Simulation summary

| compound | symmetry | system | functional | result | experimental value |
|---|---|---|---|---|---|
| KLi6BiO6 | R-3m | - | MN15-L | theoretical smallest direct gap 2.689 eV | - |
| FrK2I2Br | Cm | in the unit cell of FrRb2I2Br | r2SCAN0 | theoretical smallest direct gap 5.454 eV | - |
| ordered AlP0.5As0.5 | P3m1 | under uniaxial strain of +3% in the [0001] direction, other dimensions fixed | HSE06 | theoretical smallest direct gap 2.812 eV | - |
| HgIn4Sb4S | R3m | - | HSE12 | theoretical smallest direct gap 0.367 eV | - |
| BeHgS2 | P-4m2 | under uniaxial strain of -0.75% in the [001] direction | DD-RSH-CAM | theoretical smallest direct gap 2.321 eV | - |
| Zn2SeTe | P-4m2 | +1% uniaxial strain along [001] | HSE03 | theoretical smallest direct gap 1.740 eV | unstrained ZnSe0.5Te0.5 (alloy, F-43m): band gap 2.3 eV |
| Rb2TeBr6 (rubidium hexabromotellurate) | I4/m | - | GW (G0W0@r2SCAN) | theoretical smallest direct gap 3.944 eV | - |
| chalcopyrite copper gallium sulfide | - | - | HISS | theoretical smallest direct gap 2.724 eV | band gap 2.33 eV |
| CsLi2Sb | Pmmn | - | DD-RSH-CAM | theoretical smallest direct gap 1.768 eV | - |
| Rb5H4Cl | Immm | - | HSE06 | theoretical smallest direct gap 4.225 eV; isotropic shear modulus μ (Hill approximation) 8.44 GPa; Young's modulus (Voigt–Reuss–Hill average) 20.64 GPa; ν (Hill average) 0.223; polycrystalline P-wave velocity 3.018 km s⁻¹; transverse wave speed c_T in a polycrystalline solid 1.802 km s⁻¹ | - |
| ordered Ge0.5Si0.5C | R3m | - | WC | theoretical smallest direct gap 2.015 eV | - |
| B2PSb | R3m | under uniaxial strain of +1.5% in the [0001] direction, other dimensions fixed | HSE06 | theoretical smallest direct gap 1.749 eV | - |
| InGaZnO4 | R3m | -0.75% uniaxial strain along [1-100] | HSE06 | theoretical smallest direct gap 2.987 eV | unstrained InGaZnO4 (R-3m): band gap 3.27 eV (powder, optical gap) |
| BaGa2Se2Te2 | Cccm | - | PBEsol | theoretical smallest direct gap 1.047 eV | - |
| InAl2P3 | I-4m2 | +2% biaxial strain in the (001) plane, other dimensions held | DD-PBE0 | theoretical smallest direct gap 2.387 eV | - |
| zinc-blende CdSe | F-43m | - | HSEsol | theoretical smallest direct gap 1.348 eV | band gap 1.7 eV (sphalerite, 300 K, direct) |
| ordered Sn0.2Si0.3Ge0.5 | R3m | - | HSE06 | theoretical smallest direct gap 0.380 eV; reciprocal of the direction-averaged inverse hole effective mass 0.109 m0 | - |
| TlHSe | Pm | - | PBE0 | theoretical smallest direct gap 2.135 eV | - |
| CsPSSe2 | Immm | - | B3PW91 | theoretical smallest direct gap 2.865 eV | - |
| YNbSe4 | I41/a | - | HSE06 | theoretical smallest direct gap 1.140 eV | - |
| Cu2CdSnS2Se2 | C2 | under biaxial strain of +1.5% in the (001) plane | M06-2X | theoretical smallest direct gap 3.603 eV | - |
| Ga2Se2Te | I41md | under biaxial strain of +4.5% in the (100) plane | r2SCAN+D3(BJ) | theoretical smallest direct gap 1.688 eV | - |
| CsCaP | P4/nmm | under biaxial strain of +0.5% in the (001) plane | SCAN0 | theoretical smallest direct gap 3.451 eV | - |
| NaLuPo2 | R-3m | +1.6% uniaxial strain along [11-20] | HSE06 | theoretical smallest direct gap 2.000 eV | - |